Calculated properties

formula, method, cell volume per atom [A^3/atom], expt.
hexagonal InN, DFT-PBE, 16.1, volume = 15.39 Å³/atom (diffraction)